At the GW (G₀W₀@PBE) level, cubic HfO$_2$ shows a computed direct gap E$_g$,dir of 5.431 eV. Experiment gives HfO2 (monoclinic, P21/c) a smallest direct gap of 5.61 eV (powder, 300 K, diffuse reflectance).
According to revPBE, CaGaGeH (P3m1) has a computed direct gap E$_g$,dir of 0.875 eV.
At the r2SCAN+D3(BJ) level, ordered GaTe$_{0.25}$Se$_{0.75}$ (P3m1) (uniaxial strain ∥ [0001]: +0.5%) shows a computed direct gap E$_g$,dir of 0.898 eV.
At the GW (G₀W₀@PBE) level, cubic perovskite KMgF3 (Pm-3m) (+3.6% biaxial strain in the (001) plane, other dimensions held) shows a computed direct gap E$_g$,dir of 10.84 eV.